compound & space group & system & experiment & functional & remark & result \\
\hline
1T-HfSe2 & P-3m1 & sheet, 5 layers & - & HSE06@PBE & - & E_vac − E_CBM 4.8 eV \\
Sn2SSe & R-3m & (11-20) surface, 8.3 Å film & - & HSE06 & - & calculated energy gap 1.2 eV \\
InN & #216 & neutral missing In atom, supercell size: 32 atoms, chemical potential limit: In-rich & - & LDA & doubtful: it includes the strain energy of another functional's geometry & defect formation enthalpy ΔHf 6.9 eV \\
HInO2 & #31 & - & optical gap 3.7 eV (at an unstated temperature, by diffuse reflectance, on a powder) & PBE+D4 & - & calculated energy gap 1.7 eV \\